{"formula": "orthorhombic magnesium aluminum oxide", "sg": "Cmmm, No. 65", "xc": "r2SCAN meta-GGA", "V/N [Å3/atom]": 10.2, "experiment": "MgAl2O4 (Fd-3m): volume = 9.45 Å³/atom (diffraction)"}
{"formula": "rhombohedral RhSCl", "sg": "R-3m, No. 166", "xc": "HSE06 hybrid DFT", "theoretical smallest direct gap [eV]": 2.60}
{"formula": "tetragonal Ca₇B₂", "sg": "P4/mmm, No. 123", "xc": "r2SCAN meta-GGA", "mass per unit volume [g/cm3]": 1.61, "decomposition energy (negative if stable) [meV per atom]": 18, "atomization energy per atom [eV/atom]": 3.11, "density of states at the Fermi energy [per eV per atom]": 0.89}
{"formula": "orthorhombic copper metasilicate", "sg": "Pnma, No. 62", "xc": "r2SCAN+U+rVV10", "shear modulus of elasticity [GPa]": 69, "elastic modulus (E) [GPa]": 183}
{"formula": "tetragonal Ti₄CrFeC₄H₂", "sg": "P4mm, No. 99", "case": "(110)-oriented surface", "xc": "DFT (PBEsol)", "work function φ [eV]": 4.45}
{"formula": "Cu3Si", "sg": "I4/mmm", "case": "no spin", "xc": "r2SCAN meta-GGA", "formation energy [eV/atom]": -0.04, "experiment": "Cu3Si (phase not stated): formation enthalpy = -0.0352 eV/atom"}
{"formula": "trigonal Al₃Co₄Fe₂Nb₃", "sg": "P-3m1, No. 164", "xc": "DFT (PBEsol)", "shear modulus of elasticity [GPa]": 94, "elastic modulus (E) [GPa]": 246}
{"formula": "FePO4", "sg": "Pbca", "xc": "r2SCAN+U", "highest magnetic moment on any atom [μB]": 3.85, "magnetic polarization J [T]": 0.00, "energy by which FM order is favored over the best competing order [meV per magnetic atom]": -17, "experiment": "FePO4 (Pnma): ordered moment = 4.15 μB (for Fe, at 2 K, by neutron diffraction, on a powder)"}